Simulation summary

Mg3Au2Cu (Cmmm), on the lattice of Mg3Ir2Cu | HSE06 | density of states within about 0.2 eV of the Fermi energy: 0.229 states/eV per atom
Tl₃VSe₃S (R3m) | PET-OMat-S (machine-learned potential) | volume: 30 Å^3/atom
MgZn₄Se₃Te₂ (R3m), +1% equibiaxial strain in (0001) | PET-OMat-S (machine-learned potential) | lowest optical-branch frequency at the BZ center (negative for an imaginary mode): 32.08 1/cm
In₂AlP₂As (Cm), under an applied pressure of 1 GPa | HSE06 | calculated Eg^dir: 1.708 eV
AgInGeO4 (I-4) | MACE-MPA-0 (machine-learned potential) | volume: 17 Å^3/atom
AgCuIn (I4mm) | r2SCAN+SOC | volume: 17 Å^3/atom
In₂GaP₃ (P3m1) | DD-RSH-CAM | calculated band gap: 1.3 eV
half-Heusler NbRuSb (F-43m) | PBEsol | volume: 19 Å^3/atom
BeMn₃O₆ (R3) | r2SCAN | magnetic moment: 0.1 μB per atom
ScGaSe₂O₆F₂ (Pm) | HSE06 | calculated band gap: 4.7 eV
Hg3SSe2 (C2/c) | CAM-B3LYP (remark: doubtful: it relaxed to a cell whose proportions differ from the given one's by over 8%) | volume: 33 Å^3/atom
Cu₂ZnGeTe₂Se₂ (P1) | SevenNet-l3i5 (machine-learned potential) | formation enthalpy: -0.3 eV per atom
Ta₂TiWC₃ (R3m) | r2SCAN | calculated band gap: 0.0 eV
RbGaIn₂Cl₆ (R3) | PBEsol | formation enthalpy: -1.2 eV per atom
BeCdHgZnS₄ (Pm) | PBEsol (remark: doubtful) | ⟨ε∞⟩: 6.883 | long-wavelength refractive index n∞ averaged over polarisation directions: 2.624
Be₂Cd₂STe₃ (P4̄m2) | r2SCAN | directional harmonic mean hole mass ⟨1/mh*⟩⁻¹: 0.307 m₀
LaNaOTe (P4/nmm) | r2SCAN+D3(BJ)-ATM | volume: 24 Å^3/atom
zinc-blende SiGe (F-43m), +3.6% uniaxial strain along [001] | LDA | lowest optical-branch frequency at the BZ center (negative for an imaginary mode): 402.7 1/cm
SbSeCl (Cmc2₁) | HSE06+D3(BJ) | calculated band gap: 1.5 eV
RbKPtH2 (R3m) | PBEsol | ε(0): 6
FrCsRhF₅ (Pmmm) | PBEsol | formation enthalpy: -2.2 eV per atom
Pb₃MgSe₂Te₂ (R3m) | HSE06 | calculated Eg^dir: 1.027 eV
AgAuCuSbSe4 (I-4) | PET-MAD-S 1.6 (machine-learned potential) | volume: 26 Å^3/atom
Ar (P6₃/mmc), under an applied pressure of 3 GPa | HSE06+D3 | calculated Eg^dir: 10.74 eV; vs measured: Ar (Fm-3m) at ambient pressure: optical gap = 12.06 eV (n=1 exciton in vacuum-ultraviolet absorption)
hexagonal K₃Sb | PBEsol | lowest optical-branch frequency at the BZ center (negative for an imaginary mode): 36.90 1/cm
Cr₈AlIn (P1̄) | rev-vdW-DF2 (remark: not the ground state; doubtful: it includes the strain energy of another functional's geometry) | formation enthalpy: 0.1 eV per atom
SrZn₃S₄ (P4/mmm) | LC-ωPBE | calculated Eg^dir: 6.140 eV
K2ZrRuO6 (Amm2) | HSE06 | density of states within about 0.2 eV of the Fermi energy: 0.179 states/eV per atom
KTaO3 (Pm-3m), +2.4% shear strain between [110] and [001] | HSE06 | calculated Eg^dir: 4.078 eV; vs measured: unstrained KTaO3 (Pm-3m): smallest direct gap = 4.15 eV (295 K, spectroscopic ellipsometry)
Zr₃N₂ (R3̄m), uniaxially strained by +2.4% along [11̄00] | HSE06 (remark: without LO-TO splitting) | top zone-centre optical mode: 491 1/cm
GaAl6BN8 (P-4m2) | r2SCAN (remark: doubtful) | directional harmonic mean hole mass ⟨1/mh*⟩⁻¹: 0.655 m₀
Mn₅SbTe₂ (I4/mmm) | r2SCAN+rVV10 (remark: doubtful: it relaxed to a cell whose proportions differ from the given one's by over 8%) | lowest optical-branch frequency at the BZ center (negative for an imaginary mode): 57.49 1/cm